DFT results

| Compound | Space group | Case | Method | Remark | Result | measured |
|---|---|---|---|---|---|---|
| KNa<sub>5</sub>As<sub>2</sub> | #71 | - | MACE-MPA-0 (machine-learned potential) | without LO-TO splitting | top zone-centre optical mode 241 cm-1 | - |
| Na2ZnSnTe4 | I-4 | - | DFT-HSE06 | - | volume 36 Å³/atom | - |
| Y<sub>3</sub>MnAl<sub>3</sub>Ga<sub>2</sub> | #189 | - | optPBE-vdW | - | ΔE<sub>f</sub> -0.6 eV per atom | - |
| beta-NbPt<sub>3</sub> | - | -1.2% biaxial strain in the (010) plane | DFT-PBEsol | - | volume 15 Å³/atom | unstrained NbPt3 (P21/m): volume = 15.35 Å³/atom (diffraction) |
| Mo<sub>2</sub>IrO<sub>6</sub> | #164 | - | OFR2 | not the ground state | net spin moment 0.4 μ_B/atom | - |
| TiPdS<sub>2</sub> | #187 | - | DFT-PBEsol | - | N(E) within ~0.2 eV of E<sub>F</sub> 0.745 states/eV per atom; avg. Fermi velocity v<sub>F</sub> 2.900 10⁵ m/s; G<sub>H</sub> 36.02 GPa; isotropic Young's modulus in the Voigt–Reuss–Hill (VRH) scheme 96.77 GPa; second-order elastic constant C<sub>11</sub> 125.2 GPa; second-order elastic constant C<sub>12</sub> 50.99 GPa | - |
| In<sub>2</sub>BPAs<sub>2</sub> | #44 | - | SevenNet-l3i5 (machine-learned potential) | - | elastic-constant Debye temperature T<sub>D</sub> 228.9 K | - |
| BaTi<sub>2</sub>ZrO<sub>6</sub> | #123 | - | SevenNet-0 (machine-learned potential) | - | ΔE<sub>f</sub> -2.8 eV per atom | - |
| Cr<sub>5</sub>B<sub>3</sub> | #140 | -1.5% biaxial strain in the (001) plane | PET-MAD-S 1.6 (machine-learned potential) | - | strain energy 6.634 meV atom⁻¹; mean in-plane stress σ<sub>∥</sub> (positive = tensile) -8.034 GPa | - |
| MgHf2Ni9 | P4/mmm | +1.6% biaxial strain in the (001) plane | BEEF-vdW | - | N(E) within ~0.4 eV of E<sub>F</sub> 0.825 states/eV per atom; near-E<sub>F</sub> spin polarization -19.44 %; maximum local spin moment 0.346 μ_B | - |
| VPd6Au2 | C2/m | +4.5% shear strain between [001] and [010] | DFT-PBEsol | - | N(E) within ~0.2 eV of E<sub>F</sub> 0.985 states/eV per atom; near-E<sub>F</sub> spin polarization 28.80 %; maximum local spin moment 0.707 μ_B; strain energy 9.046 meV atom⁻¹; τ<sub>shear</sub> 4.336 GPa | - |
| Ta<sub>7</sub>Ni | #200 | - | DFT (LDA) | - | N(E) within ~0.2 eV of E<sub>F</sub> 1.249 states/eV per atom | - |